[r2SCAN+rVV10] Ti5Bi [P-62m]: density = 6.82 g/cm³, energy above competing phases = 108 meV/atom, cohesive energy = 4.54 eV/atom, states at Fermi level = 0.98 per eV per atom
[r2SCAN meta-GGA] MgRh₂P [Pnma, orthorhombic], (1 0 1) surface plane: work function = 3.94 eV
[r2SCAN+U+rVV10] Sc₂Ti₂O₇ [C2/c, monoclinic], (2 0 -1) surface plane: surface energy = 1.20 J/m2
[HSE06 hybrid DFT] BaYAgSe₃ [Cmcm, orthorhombic]: calculated least direct gap = 2.38 eV
[r2SCAN meta-GGA] HfAl4C4 [P-3m1]: formation energy = -0.41 eV/atom
[Boltzmann equation in r2SCAN] MgGa2GeN4 [I-42m]: share of the lattice thermal conductivity that is tunnelling between modes at 300 K by the Boltzmann equation in r2SCAN = 0.14 %, ratio of the best direction's lattice thermal conductivity to the worst's at 300 K by the Boltzmann equation in r2SCAN = 1.00, lattice thermal conductivity in r2SCAN at 300 K in the worst direction = 89.0 W/(m K), mean width of the phonons, as a share of their frequency, at 300 K by the Boltzmann equation in r2SCAN = 0.41 %, mean lattice thermal conductivity at 300 K by the Boltzmann equation in r2SCAN = 89.32 W/(m K)
[r2SCAN meta-GGA] Ir₅Pt [P4/mmm, tetragonal]: net magnetic moment = 0.00 μB/atom
[Eliashberg theory (on r2SCAN's linear response, with PBEsol's spin-orbit correction)] NaCdSn [Imm2]: Sommerfeld coefficient γ in r2SCAN, with any correction for spin-orbit coupling = 3.04 mJ/(mol K²), superconducting temperature by anisotropic Eliashberg theory in r2SCAN, with any correction for spin-orbit coupling = 2.3 K, electron-phonon coupling λ = 0.88, superconducting temperature by isotropic Eliashberg theory in r2SCAN, with any correction for spin-orbit coupling = 2.2 K, spread of the superconducting gap over the Fermi surface in r2SCAN, with any correction for spin-orbit coupling = 47 %, London penetration depth without defects in r2SCAN, with any correction for spin-orbit coupling = 91 nm
[HSE06, on the structure from r2SCANh] weberite-type Na₂Te₂O₇: electronic permittivity in HSE06 = 3.30
[HSE06 hybrid DFT] Bi₂In₄S₉ [P-3c1, trigonal]: net magnetic moment = 0.00 μB/atom
[r2SCAN meta-GGA] YSc2S4 [Cmmm]: volume = 21.0 Å³/atom
[r2SCAN meta-GGA] Sc₂TiN₃ [I4/mmm, tetragonal]: formation energy = -2.08 eV/atom
[r2SCAN meta-GGA] SrCu₂S₂ [I4₁/amd, tetragonal]: density = 4.19 g/cm³, energy above competing phases = 42 meV/atom, cohesive energy = 4.18 eV/atom
[r2SCAN+rVV10] GeNbTe₆ [Pm, monoclinic]: width of the hyperbolic range of photon energy = 0.00 eV, chroma C* = 0.0, lightness L* = 74, redness a* = 0.00, yellowness b* = 0.0, least plasma energy over polarisations = 1.19 eV
[r2SCAN, quasi-harmonic to first order] Mg2TiO4 [P4122]: mean linear thermal expansion at 300 K by r2SCAN = 7.7 10⁻⁶/K, mean linear thermal expansion from 300 to 1000 K by r2SCAN = 9.6 10⁻⁶/K, mean Grüneisen parameter at 300 K by r2SCAN = 1.27, thermal pressure coefficient at 300 K by r2SCAN = 3.57 MPa/K; vs lab value: Mg2TiO4 (Fd-3m): linear thermal expansion coefficient 10.97 10⁻⁶/K (298 to 1273 K)
[r2SCAN meta-GGA] AlB2-type MnB2 [P6/mmm]: ratio of the second-greatest to the greatest of the three principal plasma energies = 0.99, share of sunlight that a flat surface absorbs = 46 %, transmittance of daylight through a film 10 nm thick = 30 %, plasmonic quality −ε1/ε2 at 633 nm = 0.00, reflectance at 633 nm = 51 %, contrast of the reflectance between polarisations at 633 nm = 3 points
[DFT (PBEsol)] Zr₂TlC MAX phase: resistivity at 300 K of a square wire 8 nm wide = 21.4 μΩ cm
[HSE06 hybrid DFT] gamma-Sn₃N₄, temperature: 300: lattice thermal conductivity in its best direction at 300 K by the Boltzmann equation in HSE06 = 45.16 W/(m K), mean lattice thermal conductivity with one isotope of each element at 300 K by the Boltzmann equation in HSE06 = 48.12 W/(m K), share of the heat-carrying phonons' scattering that is by four-phonon collisions at 300 K by the Boltzmann equation in HSE06 = 2.3 %, free path beyond which half of the heat is carried at 300 K by the Boltzmann equation in HSE06 = 352.7 nm, lattice thermal conductivity along a at 300 K by the Boltzmann equation in HSE06 = 45.16 W/(m K), lattice thermal conductivity along b at 300 K by the Boltzmann equation in HSE06 = 45.16 W/(m K)
[r2SCAN meta-GGA] ferropseudobrookite (FeTi₂O₅): formation energy = -2.84 eV/atom
[r2SCAN meta-GGA] NiTeO₄ [P2₁/c, monoclinic], temperature: 750 (remark: without scattering by spins): lattice thermal conductivity in its best direction at 750 K by the Boltzmann equation in r2SCAN = 8.96 W/(m K), mean lattice thermal conductivity with one isotope of each element at 750 K by the Boltzmann equation in r2SCAN = 6.90 W/(m K), lattice thermal conductivity along a at 750 K by the Boltzmann equation in r2SCAN = 5.71 W/(m K), lattice thermal conductivity along b at 750 K by the Boltzmann equation in r2SCAN = 5.88 W/(m K), lattice thermal conductivity along c at 750 K by the Boltzmann equation in r2SCAN = 8.29 W/(m K)
[r2SCAN meta-GGA] rhombohedral BiFeO₃ [R3c, rhombohedral]: bulk modulus = 109 GPa; vs lab value: bulk modulus 100 GPa (powder, synchrotron XRD in a diamond anvil cell at room temperature)
[r2SCAN+rVV10] RhSbS [P2₁3, cubic]: shear modulus = 83 GPa, Young's modulus = 207 GPa
[HSE06 hybrid DFT] BaTb₂O₄ [Pnma, orthorhombic] (remark: 4f levels left out): calculated least direct gap = 4.73 eV
[r2SCAN meta-GGA] FeCo₄Al₅ [P4/mmm, tetragonal]: shear modulus = 123 GPa, Young's modulus = 295 GPa
[r2SCAN+U] orthorhombic FeGaO3 [Pna21]: net magnetic moment = 0.00 μB/atom; vs lab value: saturation moment per atom 0.09 μB (orthorhombic Pc2_1n, ceramic, 5 K, vibrating sample magnetometry)
[r2SCAN meta-GGA] LiYMo2O8 [I-4], (123) surface (remark: perhaps lowered by a distortion): surface energy = 0.65 J/m2
[HSE06 hybrid DFT] CaSeO₃ [R-3, rhombohedral]: calculated band gap = 5.90 eV
[r2SCAN meta-GGA] MnCu₅ [C2/m, monoclinic]: shear modulus = 56 GPa, Young's modulus = 149 GPa
[DFT (PBEsol)] B2 ScZn [Pm-3m, cubic]: formation energy = -0.39 eV/atom; vs lab value: formation enthalpy -83 kJ/mol (298 K, high-temperature direct synthesis calorimetry)
[r2SCAN+rVV10] Sc₂CO [R-3m, rhombohedral]: volume = 11.9 Å³/atom
[r2SCAN meta-GGA] Hf₂Hg [I4/mmm, tetragonal], (1 0 7) surface plane: work function = 3.97 eV
[r2SCAN+rVV10] Mg₂CdO₃ [Immm, orthorhombic] (remark: or more): electrons' least distance to the next band, among the states near their edge = 5.00 eV, electrons' distance to the next band at their edge = 5.00 eV